Calculated properties

SrGa2P2 (R-3m) by r²SCAN => CBM effective mass 0.35 mₑ
orthorhombic GeO₂ (Pna2₁) by AM05 => lowest Γ-point phonon frequency excluding acoustic modes (imaginary reported as negative) 83.23 1/cm
tetragonal AuPd₂V (P4/mmm), uniaxially strained by +1.5% along [100], zero transverse strain by HSE06 => DOS near EF (about ±0.2 eV) 0.691 states/eV per atom, Fermi velocity averaged over the Fermi surface 4.612 10⁵ m/s, energy relative to the unstrained structure 2.169 meV atom⁻¹, applied uniaxial stress (σ > 0 for tension) 3.414 GPa
cubic CdSe (Fm-3m), -2.4% isotropic strain within the (110) plane by PET-MAD-S 1.6 (machine-learned potential) => volume 22.3 Å3/atom; vs lab value: unstrained CdSe (P63mc): volume 28.05 Å³/atom (diffraction)
HfRhPtSi (I-4m2), on the lattice of HfRhPtAl by HSE06 => DOS near EF (about ±0.2 eV) 0.862 states/eV per atom, Fermi velocity averaged over the Fermi surface 2.550 10⁵ m/s
tetragonal LiO₄RbW (I-4) by vdW-DF3-opt2 (remark: doubtful) => hole eff. mass (directional harmonic avg.) 4.484 mₑ
laitakarite (Bi₄Se₃), uniaxially strained by -4.5% along [1-100], zero transverse strain by HSE06+D3(BJ) => energy relative to the unstrained structure 18.72 meV atom⁻¹, applied uniaxial stress (σ > 0 for tension) -4.684 GPa
CdPdNiIn (F-43m) by HSE06 => calculated bandgap 0.00 eV
orthorhombic BaCo₂Ga₂Sn₄Sr (Amm2) by PBEsol => volume 22.6 Å3/atom
Cr2Pd (P4/nmm), at 2 GPa by HSE06 => lowest Γ-point phonon frequency excluding acoustic modes (imaginary reported as negative) 100.0 1/cm
cubic IrSiTa (F-43m) by PET-MAD-S 1.6 (machine-learned potential) => longitudinal acoustic velocity (polycrystalline average) 5.078 km s⁻¹, polycrystalline shear wave velocity 2.665 km s⁻¹, θD from the mean sound velocity 342.5 K
2H-WS2 (P63/mmc), +2% biaxial strain in the (0001) plane by GFN1-xTB (tight binding) (remark: doubtful: it relaxed to a cell whose proportions differ from the given one's by over 8%) => volume 17.6 Å3/atom; vs lab value: unstrained WS2 (P63/mmc): volume 17.68 Å³/atom (diffraction)